{"formula": "tetragonal AlZnTi2", "sg": "No. 123", "xc": "GGA-PBEsol", "mass density [g/cm^3]": 5.12, "density of states at the Fermi energy [per eV per atom]": 0.94}
{"formula": "AuAlS2", "sg": "R-3m", "xc": "r²SCAN+D4", "E_f [eV/atom]": -0.86}
{"formula": "cubic PdMgH", "sg": "No. 198", "xc": "r²SCAN", "current spin polarization P (majority minus minority) [%]": 0.0}
{"formula": "cubic BiTh", "sg": "No. 225", "xc": "GGA-PBEsol", "Allen–Dynes log-average phonon frequency (SOC included) [meV]": 5.9, "London magnetic penetration depth of the defect-free crystal with spin-orbit coupling (SOC) [nm]": 53, "clean-limit coherence length with SOC [nm]": 3702, "electron–phonon coupling constant times mean square phonon energy, including spin–orbit coupling [meV²]": 29}
{"formula": "rhombohedral Sn2SrP2", "sg": "No. 166", "xc": "HSE06+D3", "magnetization M [μ_B/atom]": 0.00}
{"formula": "NaLaO2", "sg": "R-3m", "xc": "r²SCAN+rVV10", "static ε_r": 18.9}
{"formula": "TiMoTc2", "sg": "Fm-3m", "xc": "r²SCAN", "spectrally averaged (700–1350 nm) volume-normalised absorption of a small nanosphere in water [μm² per μm³]": 2.2, "spectrally averaged (400–700 nm) volume-normalised absorption of a small nanosphere in water [μm² per μm³]": 7.3}
{"formula": "tetragonal AlLiBr4", "sg": "No. 82", "xc": "r²SCAN", "E_f [eV/atom]": -1.46}
{"formula": "tetragonal Cu2NaSbS4", "sg": "No. 121", "xc": "r²SCAN", "static ε_r": 11.4}
{"formula": "tetragonal Be2CaSi2", "sg": "No. 139", "xc": "GGA-PBEsol", "mass density [g/cm^3]": 2.58, "density of states at the Fermi energy [per eV per atom]": 0.21}
{"formula": "trigonal Nb2MgCa3O9", "sg": "No. 158", "xc": "r²SCAN", "volume [Å3/atom]": 12.1}
{"formula": "orthorhombic LaBO3", "xc": "r²SCAN+rVV10", "lowest optical phonon frequency [cm^-1]": 105, "highest Γ-point phonon frequency including LO–TO splitting [cm^-1]": 1392, "summed width of the hyperbolic frequency windows [cm^-1]": 318, "lowest polar phonon frequency [cm^-1]": 138}
{"formula": "orthorhombic GeOSe", "sg": "No. 36", "xc": "r²SCAN+rVV10", "magnetization M [μ_B/atom]": 0.00}
{"formula": "hexagonal Au3KS2", "sg": "No. 194", "xc": "r²SCAN", "magnetization M [μ_B/atom]": 0.00}
{"formula": "cubic Ag3SeO4Cl", "sg": "No. 215", "xc": "r²SCAN", "maximum thickness-extensional electromechanical coupling coefficient k_t² [%]": 2.2, "maximum longitudinal piezoelectric stress coefficient [C m⁻²]": 0.39}
{"formula": "rhombohedral ZnMo3Hf2", "sg": "No. 166", "xc": "isotropic Eliashberg theory in r²SCAN", "superconducting transition temperature from isotropic Eliashberg theory [K]": 7.6}
{"formula": "cubic BeTi", "sg": "No. 221", "xc": "r²SCAN, from the elastic constants", "longitudinal sound velocity v_l (polycrystalline average) [km/s]": 8.00, "S-wave velocity V_S of the polycrystalline aggregate [km/s]": 4.69, "elastic Debye temperature [K]": 654}
{"formula": "triclinic Te7O12F4", "sg": "No. 1", "xc": "r²SCAN, of the electrons alone, at long wavelengths", "optical refractive index": 2.019, "birefringence Δn": 0.075}
{"formula": "hexagonal ZrSrN2", "sg": "No. 194", "xc": "HSE", "computed smallest direct gap [eV]": 1.87}
{"formula": "tetragonal TaTiInO6", "sg": "No. 102", "xc": "r²SCAN", "remark": "with a line 97% as strong at 185 cm⁻¹", "frequency of the most intense infrared-active mode [cm^-1]": 268}
{"formula": "chalcopyrite MgGeAs2", "xc": "r²SCAN with independent particles and r²SCAN's gap, at long wavelengths", "IPA birefringence Δn(0) in the static limit": 0.080, "long-wavelength refractive index (IPA)": 3.25}
{"formula": "tetragonal PbPd2La2", "sg": "No. 127", "xc": "r²SCAN", "volume [Å3/atom]": 25.3, "measured": "volume = 24.87 Å³/atom (diffraction)"}
{"formula": "orthorhombic LuRbF4", "sg": "No. 63", "xc": "PBE0", "volume [Å3/atom]": 20.6}
{"formula": "AgMgVO4", "sg": "Pnma", "xc": "r²SCAN+rVV10", "E_f [eV/atom]": -2.26}